Calculated properties

compound	space group	system	experimental value	functional	remark	result
RuHf2N3	Immm	keeping the Hf2NbN3 lattice	-	hybrid DFT (HSE06)	-	N(E) within ~0.2 eV of E_F 0.191 states/eV per atom
PdCs2Te2	Immm	-	-	mBEEF	-	E_form -1.01 eV per atom
Mo4W2TaAg	P4/mmm	-	-	DFT-PBEsol	-	N(E) within ~0.2 eV of E_F 0.697 states/eV per atom; Hill-averaged shear modulus G_H 94.92 GPa; VRH-averaged elastic modulus E 253.7 GPa; stiffness matrix element C11 406.0 GPa; stiffness matrix element C12 171.0 GPa; stiffness matrix element C13 205.1 GPa
Al5PtTaTi	Pmm2	-	-	hybrid DFT (HSE06)	-	calculated energy band gap 0.00 eV
Pb2SrRb2Se4	C2/m	-	-	DFT (LDA)	-	calculated energy band gap 0.97 eV
PbSi3CGe3	Amm2	-	-	DFT-PBEsol	without LO-TO splitting	highest Γ-point phonon frequency 637 1/cm
BiSc3Te6	R3m	-	-	DFT (LDA)	-	effective mass of electrons 0.62 m₀
Al2B3N5	I-4m2	-	-	DFT-PBEsol	-	lowest zone-center optical phonon frequency (negative if imaginary) 206.7 1/cm
AlCuY	P-62m	-	-	DFT (r2SCAN)	-	ρ(300 K) 25.5 μΩ·cm
Sn2CdPb2S5	R-3m	-1.5% equibiaxial strain in (0001)	-	DFT (r2SCAN)	-	strain perpendicular to the (0001) plane 1.560 %
NiCoGeSi	Pmn21	keeping the IrNiGeSi lattice	-	hybrid DFT (HSE06)	-	calculated energy band gap 0.00 eV
SrCl2	P42/mnm	-	SrCl2 (Fm-3m): volume 28.30 Å³/atom (diffraction)	DFT (r2SCAN)	-	cell volume per atom 33.6 Å^3/atom
ordered Mg2.5Cd0.5Zn2Sn	I4/mmm	+1.6% equibiaxial strain in (001)	-	hybrid DFT (HSE06)	-	calculated energy band gap 0.00 eV
GaYCO	R-3m	keeping the YAlCO lattice	-	DFT-PBEsol	without LO-TO splitting	highest Γ-point phonon frequency 671 1/cm
ZnTiSi	Cmcm	-	-	r2SCAN+SOC	-	cell volume per atom 14.9 Å^3/atom
AgIn2Ga	Cm	-	-	PET-OMAD-S (machine-learned potential)	-	E_form 0.04 eV per atom
Ca3Sr2La	P4/mmm	-	-	hybrid DFT (HSE06)	-	N(E) within ~0.2 eV of E_F 1.115 states/eV per atom
V4NbZr	F-43m	-	-	DFT-PBEsol	-	cell volume per atom 15.3 Å^3/atom
gamma-InSe	-	at 6 GPa	-	r2SCAN+D3(BJ)	-	cell volume per atom 25.7 Å^3/atom
Ti2PbO5	Pmmn	at 1.5 GPa	-	GW (G₀W₀@PBE)	-	calculated energy band gap 4.26 eV
CaNaSeCl	R3m	keeping the NaSrSeCl lattice	-	DD-r2SCANH	-	calculated smallest direct gap 4.722 eV
CrNi5	P4/mmm	-	-	DFT (r2SCAN)	-	N(E) within ~0.2 eV of E_F 1.147 states/eV per atom; spin polarisation of the electronic states near the Fermi level -37.83 %; maximum local spin moment 0.825 Bohr magnetons
InSn2N	R3m	-	-	MACE-MPA-0 (machine-learned potential)	-	E_form 0.26 eV per atom
SrZn2InGa	I4mm	-	-	DFT (r2SCAN)	-	a-axis length 4.422 Å; lattice parameter c 11.30 Å; crystallographic density D_x 6.058 g/cm³; mean NN distance 2.766 Å
Pb2AlTaO6	Fm-3m	-	-	SevenNet-l3i5 (machine-learned potential)	-	lowest zone-center optical phonon frequency (negative if imaginary) 34.17 1/cm
Y2Se3	R-3c	-	-	MVS	-	calculated smallest direct gap 2.910 eV
Bi2Ca2Ba	P-3m1	-	-	HISS	-	cell volume per atom 40.8 Å^3/atom
ZnHg2PbSe4	Pm	-	-	DFT-PBEsol	doubtful	hole effective mass (harmonic mean over directions) 1.125 m₀
ordered Cd0.5Zn0.5Te	Pmm2	-1% equibiaxial strain in (001)	-	DFT-PBEsol	-	cell volume per atom 30.7 Å^3/atom
In3Al2AsSb4	R3m	-1.5% biaxial strain in the (0001) plane, other dimensions held	-	BEEF-vdW	without LO-TO splitting	highest Γ-point phonon frequency 341 1/cm
delafossite AlAgO2	R-3m	-	-	r2SCAN+D4	-	mean high-frequency relative permittivity 5.333; direction-averaged n(0) 2.309; optical anisotropy Δn (n_e − n_o) -0.101
Pb2SnI6	R-3m	-	-	hybrid DFT (HSE06)	-	calculated energy band gap 2.64 eV